Simulation summary

When HfBi$_{2}$PbO$_{6}$ [R3] is calculated with DFT (PBEsol), the calculated smallest direct gap is 2.415 eV.
When GaBN$_{2}$ [P3m1] ((0001) in-plane biaxial strain of +2%) is calculated with GW (G0W0@r2SCAN), the calculated smallest direct gap is 4.960 eV.
Measurements on MoCaO4 (I41/a) find a band gap of 3.79 eV (tetragonal scheelite, powder, UV-vis diffuse reflectance). We ran DD-r2SCANH on powellite (MoCaO$_{4}$) and found that its calculated smallest direct gap is 6.146 eV.
We ran AM05 on InCs$_{2}$Sb [P2$_{1}$/m] (uniaxial strain ε = -1% along [010]) and found that its calculated smallest direct gap is 0.366 eV.
We ran HSE06 hybrid DFT on Ge$_{2}$SiN$_{4}$ [I$\bar{4}$2d] (uniaxially strained by +2% along [001], zero transverse strain) and found that its calculated smallest direct gap is 4.253 eV, its median energy of the optical transitions is 10.53 eV and its uniaxial stress, positive in tension is 6.773 GPa.
When Na$_{2}$O [Pnma] is calculated with HSE06 hybrid DFT, the calculated smallest direct gap is 3.372 eV.
We ran DFT-LDA on 2H-WTe$_{2}$ (uniaxial strain ε = +0.75% along [11$\bar{2}$0]) and found that its calculated smallest direct gap is 0.923 eV.
When LiNaGeTeO$_{6}$ [R3] (fixed NaLiTiTeO$_{6}$ cell) is calculated with DD-PBE0, the calculated smallest direct gap is 6.308 eV and the median energy of the optical transitions is 12.96 eV.
We ran HSE06 hybrid DFT on AuYOSe [Cmme] and found that its calculated smallest direct gap is 1.299 eV.
When YGaAl2N4 [C2/m] (on the lattice of InGaAl2N4) is calculated with HSE06 hybrid DFT, the calculated smallest direct gap is 3.088 eV.
When HgBe$_{3}$S$_{4}$ [P$\bar{4}$3m] (fixed Be$_{3}$HgSe$_{4}$ cell) is calculated with HSE06 hybrid DFT, the calculated smallest direct gap is 3.000 eV, the hole mass (harmonic mean over directions) is 0.484 m_e, the shear modulus (Hill average) is 33.75 GPa, the Young's modulus (Hill average) is 79.98 GPa, the elastic constant C11 is 84.52 GPa and the elastic constant C12 is 21.23 GPa.
We ran SOGGA11-X on SrSnP2O8 [C2/m] and found that its calculated smallest direct gap is 8.093 eV.
When unstrained ZnO (zinc blende, F-43m) is measured, the band gap is 3.27 eV. When ZnO [F-43m] (+1.12% shear strain between [110] and [001]) is calculated with HSE06 hybrid DFT, the calculated smallest direct gap is 2.377 eV and the median energy of the optical transitions is 9.121 eV.
When AlBaGeH [P3m1] (uniaxial strain ε = +1% along [0001]) is calculated with HSE06@PBE, the calculated smallest direct gap is 1.639 eV.
We ran HSE06 hybrid DFT on TlSe-type In$_{0.5}$Ga$_{0.5}$Te and found that its calculated smallest direct gap is 0.227 eV.
In experiments on unstrained SiO2 (P42/mnm), the optical gap is 8.75 eV (single crystal, 290 K, optical absorption threshold). When coesite (SiO$_{2}$) [C2/c] ((010) in-plane biaxial strain of +1.6%) is calculated with GW (G0W0@r2SCAN), the calculated smallest direct gap is 8.968 eV.
We ran HSE06+D3(BJ) on SnW$_{2}$S$_{6}$ [P3m1] ((0001) in-plane biaxial strain of -3%) and found that its calculated smallest direct gap is 1.702 eV.
We ran r2SCAN+D3(BJ) on Zr$_{2}$Sn$_{3}$SSe$_{9}$ [P3m1] (uniaxially strained by +3% along [11$\bar{2}$0], zero transverse strain) and found that its calculated smallest direct gap is 1.192 eV.
When C$_{5}$H$_{14}$ClN$_{3}$ [P2$_{1}$/c] is calculated with HSE06+D3, the calculated smallest direct gap is 5.981 eV.
When ZnCaO$_{2}$ [Pmmn] ((001) in-plane biaxial strain of -1.2%) is calculated with HSE06@PBE, the calculated smallest direct gap is 4.773 eV.
We ran HSE06 hybrid DFT on C$_{5}$FeS$_{5}$ [C2/c] (pressure: 2 GPa) and found that its calculated smallest direct gap is 2.623 eV and its hole mass (harmonic mean over directions) is 1.373 m_e.
We ran HSE06 hybrid DFT on CdSc4Sb4Se [R3m] and found that its calculated smallest direct gap is 1.919 eV.
We ran DFT-LDA on C$_{8}$H$_{16}$N$_{2}$O$_{8}$S$_{2}$ [P$\bar{1}$] (uniaxial strain ε = -0.5% along [001]) and found that its calculated smallest direct gap is 3.072 eV.
In experiments on unstrained Pb9Sb8S21 (semseyite, C2/c), the band gap is 1.5 eV. We ran HSE06 hybrid DFT on semseyite (Pb$_{9}$Sb$_{8}$S$_{21}$) (shear strain of +3.38% between the [100] and [010] directions) and found that its calculated smallest direct gap is 2.285 eV, its energy relative to the unstrained cell is 1.872 meV/atom and its shear stress is 0.654 GPa.
We ran HSE06 hybrid DFT on Zr3GeO8 [I-42m] (at 4.5 GPa) and found that its calculated smallest direct gap is 6.049 eV and its hole mass (harmonic mean over directions) is 1.866 m_e.
In the lab, BaSi2 (Pnma) shows a smallest direct gap of 1.39 eV (film, 500 nm, 295 K, direct absorption edge from photocurrent spectrum). When cubic BaSi$_{2}$ ((001) in-plane biaxial strain of +2.4%) is calculated with HSE06 hybrid DFT, the calculated smallest direct gap is 0.358 eV, the energy relative to the unstrained cell is 8.908 meV/atom and the mean in-plane stress, positive in tension is 2.334 GPa.
When GaZnSbS [R3m] is calculated with rSCAN, the calculated smallest direct gap is 0.215 eV.
When MoSrS$_{4}$ [I4$_{1}$/amd] is calculated with B3PW91, the calculated smallest direct gap is 2.304 eV.
When TaLaO$_{4}$ [Pbca] ((001) in-plane biaxial strain of +2.4%) is calculated with DD-r2SCANH, the calculated smallest direct gap is 5.197 eV.
We ran DD-RSH-CAM on K3GaP2 [C2/c] and found that its calculated smallest direct gap is 2.906 eV.
When HgPb$_{2}$SSe$_{2}$ [Cmc2$_{1}$] is calculated with HSE06 hybrid DFT, the calculated smallest direct gap is 2.043 eV and the hole mass (harmonic mean over directions) is 0.426 m_e.
We ran r2SCAN meta-GGA on WCaO$_{4}$ [I4$_{1}$/a] and found that its calculated smallest direct gap is 4.490 eV.